Calculated properties

Crystal, Symmetry, System, Theory, Calculated largest energy gap near the Fermi level [eV], Calculated ε(lowest unoccupied) − ε(highest occupied) [eV], experiment
GeSi2N4, Cc, "C substituting for N (site 4 of 4), 1 in 16", DFT-PBEsol, 1.730, 0.773, -
Zn3Ta2O8, C2/c, -, HSE06@PBE, 5.499, 5.499, "band gap 4.5 eV (powder, UV-Vis diffuse reflectance)"
orthorhombic lanthanum orthotantalate, -, -, DFT-PBE, 3.441, 3.441, -
InGa₂AlSb₄, #25, "In_Ga× (site 2 of 2), simulation box of 32 atoms", PBE0, 1.543, 1.543, -
2H-WTe2, P63/mmc, under -1.5% of biaxial strain in the (0001) plane, HSE06@PBE, 1.022, 1.022, "WTe2 (1T'): band gap 0.06 eV (monolayer, film, epitaxial, approximate, spin-orbit gap, STS and ARPES)"
HfZrO4, P-4m2, "Si substituting for Zr, 1 in 4", PBE0@PBE, 6.540, 6.540, -
stishovite (SiO2), P42/mnm, -, HSE06@PBE, 7.540, 7.540, "optical gap 8.75 eV (single crystal, 290 K, optical absorption threshold)"
HfSn₃O₈, #47, "Pd_Sn (site 2 of 3), 1 of 6 replaced", HSE06@PBE, 2.659, 2.659, -